| crystal | space group | system | theory | result | lab value |
|---|---|---|---|---|---|
| ordered Al0.5Ga0.5 | #123 | at 2 GPa | GGA-PBE | lattice constant a 2.948 angstrom; c 3.923 angstrom; calculated density 4.709 g/cc; avg. NN distance rNN 2.863 angstrom; smallest first-neighbour distance of gallium 2.863 angstrom; longest Ga bond length in the first coordination shell 2.948 angstrom | - |
| ordered GaSe0.25S0.75 | #156 | +0.5% biaxial strain in the (0001) plane | PBE+D3(BJ) | lattice constant a 3.651 angstrom; c 15.51 angstrom; calculated density 4.212 g/cc; avg. NN distance rNN 2.380 angstrom; smallest first-neighbour distance of sulfur 2.358 angstrom; longest S bond length in the first coordination shell 2.360 angstrom | - |
| BaBVO5 | #154 | - | PBE+U | lattice constant a 7.502 angstrom; c 7.159 angstrom | - |
| CoAgSi2As2 | #160 | - | GGA-PBEsol | lattice constant a 3.855 angstrom; c 23.07 angstrom; calculated density 6.254 g/cc; avg. NN distance rNN 2.416 angstrom | - |
| Fe4Co | Fmmm | +2% biaxial strain in the (001) plane | GGA-PBEsol | lattice constant a 2.850 angstrom; b-axis lattice constant 4.044 angstrom; c 19.53 angstrom; calculated density 8.329 g/cc; avg. NN distance rNN 2.414 angstrom; smallest first-neighbour distance of cobalt 2.406 angstrom | - |
| beta-Ga2O3 | #12 | -0.75% biaxial strain in the (010) plane | GGA-PBEsol | lattice constant a 12.19 angstrom; b-axis lattice constant 3.064 angstrom; c 5.770 angstrom; calculated density 5.947 g/cc; avg. NN distance rNN 1.861 angstrom; smallest first-neighbour distance of gallium 1.832 angstrom | Ga2O3 (beta (monoclinic), C2/m): a = 12.214, b = 3.037, c = 5.798 Å (on the paper's own axes); unstrained Ga2O3 (β, C2/m): density 5.9 g/cm³ |
| fluorite-type Al2Cu | - | at 20 GPa | GGA-PBEsol | lattice constant a 5.460 angstrom; calculated density 4.795 g/cc; avg. NN distance rNN 2.364 angstrom; smallest first-neighbour distance of copper 2.364 angstrom; longest Cu bond length in the first coordination shell 2.364 angstrom; volume change -13.14 % | Al2Cu (I4/mcm) at ambient pressure: density 4.35 g/cm³ |
| Tm-Ni-Ga compound Tm3Ni6Ga2 | #229 | - | GGA-PBE | lattice constant a 8.816 angstrom | - |
| scandium indium nitride Sc6InN7 | #166 | at 6 GPa | GGA-PBEsol | lattice constant a 3.160 angstrom; c 53.84 angstrom; calculated density 5.164 g/cc; avg. NN distance rNN 2.222 angstrom; smallest first-neighbour distance of scandium 2.200 angstrom; longest Sc bond length in the first coordination shell 2.229 angstrom | - |
| Ca2ZrTiO6 | P4/mmm | - | GGA-PBE | lattice constant a 4.033 angstrom; c 7.998 angstrom; calculated density 4.024 g/cc; avg. NN distance rNN 2.125 angstrom | - |
| Nb-V-Ni compound NbVNi6 | #12 | - | GGA-PBEsol | lattice constant a 8.072 angstrom; b-axis lattice constant 3.536 angstrom; c 7.066 angstrom; calculated density 9.079 g/cc; avg. NN distance rNN 2.473 angstrom; angle β between the conventional lattice vectors a and c 115.9 ° | - |
| yttrium hafnium titanium oxide Y2HfTiO7 | #8 | at 5 GPa | r2SCAN meta-GGA | lattice constant a 25.34 angstrom; b-axis lattice constant 3.701 angstrom; c 5.719 angstrom; calculated density 6.402 g/cc; avg. NN distance rNN 1.977 angstrom; smallest first-neighbour distance of yttrium 2.172 angstrom | - |
| hexagonal close-packed Ti | - | +1.5% biaxial strain in the (0001) plane | GGA-PBE | lattice constant a 2.983 angstrom; c 4.591 angstrom; calculated density 4.492 g/cc; avg. NN distance rNN 2.870 angstrom; smallest first-neighbour distance of titanium 2.870 angstrom; longest Ti bond length in the first coordination shell 2.983 angstrom | unstrained Ti (α, hcp, P63/mmc): a = 2.95, c = 4.683 Å; unstrained Ti (α, hexagonal close-packed, P63/mmc): density 4.51 g/cm³ (298 K) |
| hafnium titanium oxide Hf2TiO6 | #71 | - | GGA-PBEsol | lattice constant a 3.526 angstrom; b-axis lattice constant 4.962 angstrom; c 10.47 angstrom; calculated density 9.080 g/cc; avg. NN distance rNN 2.113 angstrom; smallest first-neighbour distance of titanium 2.091 angstrom | - |
| terbium nickel carbide TbNi4C4 | #137 | - | GGA-PBE | lattice constant a 4.881 angstrom; c 7.259 angstrom | - |
| Mn-Co-Pd compound MnCo2Pd | #99 | - | GGA-PBE | lattice constant a 2.747 angstrom; c 6.827 angstrom; calculated density 8.998 g/cc; avg. NN distance rNN 2.509 angstrom; smallest first-neighbour distance of palladium 2.681 angstrom; longest Pd bond length in the first coordination shell 2.747 angstrom | - |
| AlB5N4P2 | #8 | - | GGA-PBEsol | lattice constant a 13.77 angstrom; b-axis lattice constant 2.801 angstrom; c 8.971 angstrom; calculated density 2.467 g/cc; avg. NN distance rNN 1.524 angstrom; angle β between the conventional lattice vectors a and c 129.3 ° | - |
| Dy-V-Co compound Dy2V12Co5 | #166 | - | GGA-PBE | lattice constant a 8.796 angstrom; c 12.41 angstrom | - |
| cobalt indium antimonide Co2InSb | #4 | -0.75% uniaxial strain along [001] | r2SCAN meta-GGA | lattice constant a 4.975 angstrom; b-axis lattice constant 4.962 angstrom; c 4.980 angstrom; calculated density 9.592 g/cc; avg. NN distance rNN 2.530 angstrom; smallest first-neighbour distance of cobalt 2.500 angstrom | - |
| tantalum tungsten rhenium selenide TaW2ReSe8 | #25 | - | PBE+D3(BJ) | lattice constant a 3.330 angstrom; b-axis lattice constant 12.45 angstrom; c 5.729 angstrom; calculated density 9.554 g/cc; avg. NN distance rNN 2.535 angstrom; smallest first-neighbour distance of selenium 2.515 angstrom | - |
| Al2NP | #156 | +2% biaxial strain in the (0001) plane | GGA-PBEsol | lattice constant a 3.529 angstrom; c 5.706 angstrom; calculated density 2.670 g/cc; avg. NN distance rNN 2.037 angstrom; smallest first-neighbour distance of phosphorus 2.264 angstrom; longest P bond length in the first coordination shell 2.365 angstrom | - |
| ordered GeS0.4Se0.6 | #12 | at 1 GPa | r2SCAN meta-GGA | lattice constant a 12.90 angstrom; b-axis lattice constant 3.892 angstrom; c 9.515 angstrom; calculated density 5.306 g/cc; avg. NN distance rNN 2.713 angstrom; smallest first-neighbour distance of sulfur 2.688 angstrom | - |
| ordered Hf0.5Zr0.5C | #166 | - | GGA-PBEsol | lattice constant a 3.280 angstrom; c 16.07 angstrom; calculated density 9.776 g/cc; avg. NN distance rNN 2.313 angstrom; smallest first-neighbour distance of zirconium 2.331 angstrom; longest Zr bond length in the first coordination shell 2.331 angstrom | - |
| NaI | Fm-3m | - | GGA-PBEsol | lattice constant a 6.404 angstrom; calculated density 3.792 g/cc; avg. NN distance rNN 3.202 angstrom | a = 6.473 Å, density 3.67 g/cm³ (nominal density) |